First-principles data

[r2SCAN meta-GGA] Si (#55): lattice parameter a = 7.297 Å, unit-cell parameter b = 11.94 Å, c-axis length = 3.845 Å, ρ_calc = 2.228 g cm⁻³, average nearest-neighbour interatomic distance = 2.337 Å; vs lab value: Si (diamond type, Fd-3m): density = 2.33 g/cm³
[PET-MAD-S 1.6+D3(BJ) (machine-learned potential)] MgZrTeO6 (P312), +3% biaxial strain in the (11-20) plane (remark: without LO-TO splitting): highest-frequency Γ mode without LO–TO splitting = 671 cm⁻¹
[rVV10] AsHfNbP (#187) (remark: doubtful: it includes the strain energy of another functional's geometry): heat of formation = -0.8 eV/atom
[PET-MAD-S 1.6+D3(BJ) (machine-learned potential)] AlFrS₂ (#15): isotropic shear modulus μ (Hill approximation) = 9.04 GPa, E_VRH = 23.43 GPa, Hill-averaged Poisson ratio = 0.296, longitudinal acoustic velocity (polycrystalline average) = 2.775 km s⁻¹, transverse sound velocity v_t of the polycrystalline aggregate = 1.494 km s⁻¹, elastic-constant Debye temperature T_D = 156.1 K
[revM11] CuInSTe (#24): calculated smallest valence-to-conduction band gap at the same k-point = 5.137 eV
[PET-OMAD-S (machine-learned potential)] Bi₃Ga₄Sb (#215): isotropic shear modulus μ (Hill approximation) = 18.48 GPa, E_VRH = 48.32 GPa, frequency of the highest optical mode at Γ in the computed cell = 190.3 cm⁻¹, mixing energy relative to GaSb and GaBi in the F-43m structure = 4.834 meV per atom, Hill-averaged Poisson ratio = 0.308, longitudinal acoustic velocity (polycrystalline average) = 3.102 km s⁻¹
[HSEsol] Mg2La2Pd (I4/mmm), -1.5% biaxial strain in the (001) plane: calculated energy band gap = 0.0 eV
[TASK] Ge₂N₂O (#9): calculated energy band gap = 4.1 eV
[r2SCAN meta-GGA] C₂HfTa (#166): lattice parameter a = 3.208 Å, c-axis length = 15.78 Å, ρ_calc = 13.58 g cm⁻³, average nearest-neighbour interatomic distance = 2.258 Å; vs lab value: Ta0.5Hf0.5C (alloy, rock salt, Fm-3m): density = 13.6 g/cm³ (X-ray diffraction)
[optB88-vdW] CrN₃WZr (#156): heat of formation = -0.8 eV/atom
[r2SCAN meta-GGA] In₂RhZn (#123): volume = 17 Å³/atom
[DFT (PBEsol)] CsScS2 (P63/mmc): C33 = 109.9 GPa, C44 = 29.84 GPa, Hill-averaged Poisson ratio = 0.249, longitudinal acoustic velocity (polycrystalline average) = 4.774 km s⁻¹, transverse sound velocity v_t of the polycrystalline aggregate = 2.760 km s⁻¹, elastic-constant Debye temperature T_D = 312.5 K
[r2SCAN+rVV10] As₂AuCoPd₂ (#115): density of electronic states g(E) within roughly 0.2 eV on either side of the Fermi level = 0.436 states/eV per atom, spin polarization around the Fermi energy = 28.84 %, highest spin moment of any atom = 1.650 Bohr magnetons
[r2SCAN0] AgIn₃Sb₂Te₂ (#115): calculated energy band gap = 1.3 eV
[r2SCAN meta-GGA] Nb5Ru (P4/mmm), +1.6% uniaxial strain along [100]: c-axis length = 9.802 Å, ρ_calc = 9.057 g cm⁻³, average nearest-neighbour interatomic distance = 2.809 Å, shortest Nb–X distance (X in the first shell) = 2.781 Å, maximum distance from Nb to its first-shell neighbors = 3.338 Å, ⟨ε_⊥⟩ = -0.551 %
[r2SCAN meta-GGA] CsRb2Ir3Se6 (Cm), on the lattice of CsRb2Ir3S6 (remark: without LO-TO splitting): highest-frequency Γ mode without LO–TO splitting = 257 cm⁻¹
[MS-PBEl] CS₂SeY₄ (#10): density of electronic states g(E) within roughly 0.2 eV on either side of the Fermi level = 0.280 states/eV per atom
[r2SCAN meta-GGA] LaP₂Pt₂Sr (#164): phonon contribution to the basal-plane electrical resistivity at 300 K = 14.32 μΩ·cm, phonon contribution to the c-axis resistivity at 300 K = 719.0 μΩ·cm, electron-phonon interaction constant lambda = 0.294, electronic mean free path at T = 300 K = 14.07 nm
[PET-OMAD-S (machine-learned potential)] HfPbGe2O8 (C2/m): isotropic shear modulus μ (Hill approximation) = 94.38 GPa, E_VRH = 244.4 GPa, Hill-averaged Poisson ratio = 0.295, longitudinal acoustic velocity (polycrystalline average) = 6.341 km s⁻¹, transverse sound velocity v_t of the polycrystalline aggregate = 3.421 km s⁻¹, elastic-constant Debye temperature T_D = 506.5 K
[r2SCAN+D3(BJ)] PtS2Cl6 (P-1), at 4 GPa: lattice parameter a = 4.771 Å, unit-cell parameter b = 5.609 Å, c-axis length = 7.642 Å, ρ_calc = 4.071 g cm⁻³, average nearest-neighbour interatomic distance = 2.109 Å, shortest Pt–X distance (X in the first shell) = 2.248 Å; vs lab value: PtS2Cl6 (P-1): a = 4.339, b = 6.821, c = 8.174 Å (on the paper's own axes)
[BEEF-vdW] MoSe2 (R-3m): calculated energy band gap = 0.0 eV; vs lab value: MoSe2 (2H, P63/mmc): band gap = 1.08 eV (300 K, photocurrent spectroscopy)
[HSE06 hybrid DFT] BiP₂SeY₄ (#10): heat of formation = -1.7 eV/atom
[PET-OMat-S (machine-learned potential)] YLuNi2Sb2 (P-4m2), 2 + 2 superlattice: heat of formation = -0.9 eV/atom
[HSE06 hybrid DFT] AlAsPSc (#160), -1% biaxial strain parallel to (11-20): calculated energy band gap = 1.5 eV
[evGW0@r2SCAN] F₆PbPd (#148), +1% biaxial strain parallel to (0001): calculated energy band gap = 5.0 eV
[HSE06 hybrid DFT] Be2Zn3SSe4 (R3m): calculated energy band gap = 3.1 eV
[DFT (PBEsol)] Ba2AuSb (Fm-3m): volume = 33 Å³/atom
[r2SCAN+SOC] ordered Hf₀.₇₅Zr₀.₂₅GeSb (#107), P = 2 GPa: volume = 20 Å³/atom
[mBJ] IrNaTe₂ (#160) (remark: doubtful): direction-averaged hole mass m_h (harmonic mean) = 0.694 m_e
[GW (G0W0 from HSE06)] IrSiTa (#216), -2.25% biaxial strain parallel to (001): calculated smallest valence-to-conduction band gap at the same k-point = 1.882 eV
[r2SCAN+rVV10] GeMoNbTi (#99): density of electronic states g(E) within roughly 0.2 eV on either side of the Fermi level = 0.684 states/eV per atom, mean carrier speed at the Fermi energy = 3.540 10⁵ m/s
[r2SCAN meta-GGA] Al₃NP₂ (#44), P = 15 GPa: volume = 15 Å³/atom